Compound; Symmetry; System; Theory; Remark; Calculated E_g [eV]; observed
InAgGeO4; I-4; -; r²SCAN; -; 1.0; -
SnZnKRb; P21/m; -; HSE06; -; 0.7; -
Ba2Cu3AgO4; C2/m; +2% uniaxial strain along [010]; r2SCAN+rVV10; -; 1.8; -
CsRbGe2F6; Pm; -; HSE06; -; 5.0; -
MoW2GeC4; P3m1; -; HSE06; -; 0.0; -
Pb2Ge3SeTe4; Imm2; -; GW (G0W0 from r2SCAN); -; 0.7; -
ZnSrCs2I2Br4; I4/mmm; -; M06-SX; -; 3.9; -
Pd4InGaAl4; C2/m; -2% uniaxial strain along [001]; HSE06; -; 0.0; -
AlB2-type chromium diboride; -; -; HSE06; -; 0.0; band gap 0 eV (a metal, no gap)
AlCoGe; P4/nmm; -; PBEsol+DMFT; -; 0.0; -
BiAlZn2O6; R3; -; r2SCAN0; -; 3.3; -
Sc2MgN; P63/mmc; -; HSEsol; -; 0.0; -
ZnPdLaGe2; I-4m2; -; HSE06; -; 0.0; -
Pd3V; Pm-3m; +2.25% uniaxial strain along [111]; r2SCAN+SOC; not the ground state; 0.0; -
PbBa2GeO6; P21; -; HSE06; -; 3.2; -
AlAg2InO4; P-3m1; on the lattice of ScAg2InO4; DSH; -; 2.6; -